First-principles data

cubic SrCaPt (F4̄3m), neutral v(Ca), 48-atom cell, from the pure elements | r²SCAN (remark: doubtful) | ΔEf: 0.79 eV
monoclinic Hf₃Ti₂TaN₆ (C2/m), (010)-oriented surface, 14.0 Å film | HSE | workfunction: 3.01 eV
trigonal W₂Al (P3̄m1), (112̄0)-oriented surface, 8.9 Å film | EAM (force field) | γ_surf: 1.73 J/m²
monoclinic InPS₂Se₂ (C2), (100)-oriented surface, 11.8 Å film | HSE12s | calculated Eg^dir: 2.619 eV
orthorhombic W₂B₃ (Imm2) | rev-vdW-DF2 (remark: doubtful: it includes the strain energy of another functional's geometry) | E_form: -0.31 eV atom⁻¹
monoclinic Ge₄Si₃C₃ (Cm), neutral v(Si) (next to 4 Ge), 30-atom cell | MS-PBEl (remark: doubtful: the cell isn't fully relaxed) | calculated energy separation between the highest filled and lowest empty states: 0.000 eV
rhombohedral Ni₃Au₃Te₈ (R3̄m), Fe(Au) (4-fold site), 1 in 6 | BLYP (remark: doubtful: it includes the strain energy of another functional's geometry) | substitution energy E_sub: -0.04 eV
tetragonal Cd₄OF₆ (P4₂/nmc), Cl(F) (site 1 of 2), 1 in 24 | HSE | calculated largest Eg near the Fermi energy: 3.674 eV | calculated energy separation between the highest filled and lowest empty states: 3.674 eV
monoclinic ordered CsUO₃Br₀.₅Cl₀.₅ (Pm) | r²SCAN | static relative permittivity: 9.6
orthorhombic Ta₅Sn (Cmmm), (010)-oriented surface, 13.7 Å film | r2SCAN+SOC | workfunction: 4.96 eV
rhombohedral Pd₆Ga₈Al (R3̄) | MACE-MPA-0 (machine-learned potential) | polycrystalline shear modulus in the Voigt-Reuss-Hill approximation: 35.29 GPa | Hill-averaged Young's modulus: 95.15 GPa | elastic modulus C11: 146.1 GPa | elastic modulus C12: 73.90 GPa | elastic modulus C13: 77.73 GPa | elastic modulus C33: 199.3 GPa
CaCuBi, (110) slab, about 9 Å thick, with Ba for the outermost Ca | DFT-LDA | workfunction: 1.73 eV
In3Al5PAs7 (R3m), neutral Al-on-In antisite (site 1 of 3), 48-atom cell, from the pure elements | GGA-PBEsol (remark: doubtful: it relaxed to a cell whose proportions differ from the given one's by over 8%) | ΔEf: -0.67 eV
monoclinic Sr₂ZnPAs (P2₁/m), (100)-oriented surface, 21.1 Å film | PBEsol+D3(BJ) | ionisation energy: 2.53 eV
monoclinic Ni₅Pt₃Pd₆Al₂ (C2) | EAM (force field) | aggregate shear-wave velocity VS: 2.136 km s⁻¹ | elastic Debye temperature θD: 299.2 K
monoclinic GaS (C2/m) | rev-vdW-DF2 | E_form: -0.71 eV atom⁻¹; vs experiment: GaS (P63/mmc): formation enthalpy -194.1 kJ/mol (298 K)
MnCo2Ge (Fm-3m) | HSE | D(E) averaged from about 0.4 eV below to about 0.4 eV above EF: 0.413 states/eV per atom | degree of spin polarisation around EF: -17.78 % | max. atomic spin moment ms: 3.602 μ_B; vs experiment: ordered moment 3.25 μB (for Mn, XMCD)
hexagonal YNi₆Ge₆ (P6/mmm), (101̄1)-oriented surface, 3.8 Å film | r²SCAN | workfunction: 4.51 eV
rhombohedral LaCuO₃, neutral La(Cu), 40-atom cell | PBEsol+DMFT | maximum PM-phase persistent d-shell moment: 0.149 μ_B | max. d-shell μ_inst: 0.955 μ_B
triclinic LiC₂HO₂ (P1̄), (010)-oriented surface, 14.1 Å film | GGA-PBEsol | ionisation energy: 6.29 eV
orthorhombic Hf₆Fe₅Ni (Immm), (001)-oriented surface, 19.8 Å film | GGA-PBEsol | average distance from each atom to its closest neighbor: 2.631 Å | distance between the top and bottom atomic planes of the slab: 17.68 Å | shortest interatomic distance: 2.499 Å
tetragonal Y₂ScGa₂ (P4/mbm), Gd(Y), 1 in 12 | GGA-PBEsol | substitution energy E_sub: 0.11 eV
orthorhombic ordered CuGa₀.₅Al₀.₅O₂ (Pmma), neutral Fᵢ, 32-atom cell | CAM-B3LYP | calculated largest Eg near the Fermi energy: 1.481 eV | total magnetic moment per cell: 1 μ_B | max. atomic spin moment ms: 0.407 μ_B; vs experiment: undoped CuGa0.5Al0.5O2 (alloy, R-3m): band gap 2.84 eV (optical absorption)
Hf₃Ru₂Pd, (101) slab, about 12 Å thick ({310} on the underlying cubic axes) | r²SCAN | workfunction: 3.69 eV
hexagonal ordered W₀.₅Mo₀.₅S₀.₅Se₁.₅ (P6̄m2), neutral v(Se) (site 3 of 3), 36-atom cell | optB88-vdW | calculated largest Eg near the Fermi energy: 0.355 eV | calculated energy separation between the highest filled and lowest empty states: 0.355 eV
Li5AgI6 (P31m) | HSE06@PBE | calculated band gap Eg: 4.63 eV
Ta2Mn2NbNi (C2/m) | r²SCAN | D(E) averaged from about 0.4 eV below to about 0.4 eV above EF: 1.015 states/eV per atom | excess enthalpy over a mechanical mixture of R3̄m Ta₂Nb₃Ni and R3̄m Ta₂Mn₃Ni: 40.89 meV atom⁻¹
rhombohedral AuCu₂Sn₃ (R3̄), (112̄0)-oriented surface, 7.3 Å film | HSE | D(E) averaged from about 0.2 eV below to about 0.2 eV above EF: 0.425 states/eV per atom
cubic perovskite TlMnCl3 (Pm-3m) | r2SCAN+rVV10 | max. atomic spin moment ms: 4.461 μ_B; vs experiment: TlMnCl3 (phase not stated): ordered moment 4.7 μB (for Mn, 77 K)
PtAu4Cu5 (P4/mmm), (101) surface, 11.0 Å film | r2SCAN+rVV10+SOC (remark: doubtful: it includes the strain energy of another functional's geometry) | γ_surf: 1.86 J/m²
orthorhombic ordered InP₀.₇₅As₀.₂₅ (Pmm2), neutral v(In) (next to 2 As and 2 P), 32-atom cell | HSE | calculated largest Eg near the Fermi energy: 0.814 eV | calculated energy separation between the highest filled and lowest empty states: 0.000 eV
cubic MnAl₁₂ (Im3̄), Fe(Mn), 1 in 4 | HSE | substitution energy E_sub: -0.33 eV